DFT results

ordered PbS0.6Se0.4 (No. 166), uniaxial [0001] strain of -1.5% by PBEsol → energy difference ΔE with respect to the unstrained lattice 0.939 meV atom⁻¹, σ_uniaxial (tensile > 0) -0.740 GPa
FrCs3Br4 (No. 65) by PBEsol (remark: without LO-TO splitting) → highest optical phonon frequency at Γ 84 cm⁻¹
LuGa4N5 (No. 87) by r2SCAN (remark: without LO-TO splitting) → highest optical phonon frequency at Γ 686 cm⁻¹
MgSnS2 (No. 156) by PBEsol on HSE06 bands with spin–orbit coupling → electron mobility (directional average, 300 K) 26.38 cm2/V·s, μe in the basal plane at 300 K 28.99 cm2/V·s, electron mobility along the c axis at 300 K 21.16 cm2/V·s, hole mobility at 300 K averaged over x, y and z 17.14 cm2/V·s, mobility of holes parallel to the basal plane at T = 300 K 9.846 cm2/V·s, μh,c (300 K) 31.72 cm2/V·s
Zn3HgSe4 (Amm2) by PET-MAD-S 1.6 (machine-learned potential) → heat of formation -0.6 eV atom⁻¹
Sr3PbSe4 (Pmmm) by PET-OMat-S (machine-learned potential) (remark: without LO-TO splitting) → highest optical phonon frequency at Γ 149 cm⁻¹
Ir2Si3 (No. 164), in the unit cell of Co2Si3 by PBEsol → phonon-limited basal-plane resistivity at 300 K 13.31 uOhm cm, c-axis electron-phonon resistivity at 300 K 20.92 uOhm cm, electron-phonon interaction constant lambda 0.334, electron MFP at 300 K 12.60 nm
NbAu (No. 51) by r2SCAN (remark: doubtful) → average vF 4.436 10⁵ m/s
In2MnSnS4 (No. 121) by MACE-MPA-0 (machine-learned potential) → average volume per atom 26 Å3/atom
CdCrF6 (No. 148) by r2SCAN → crystal density 4.341 g/cm^3, average nearest-neighbor distance ⟨dNN⟩ 1.876 angstrom, lattice constant a 5.118 angstrom, lattice parameter c 14.08 angstrom, average nearest-neighbor distance at the 6-coordinate Cd site 2.229 angstrom [measured: a = 5.14, c = 14.075 Å]
Zr2TiRh3 (No. 123) by LDA → heat of formation -0.8 eV atom⁻¹
B2 IrAl, (110) in-plane biaxial strain of +2.25% by MACE-MPA-0 (machine-learned potential) (remark: without LO-TO splitting) → highest optical phonon frequency at Γ 262 cm⁻¹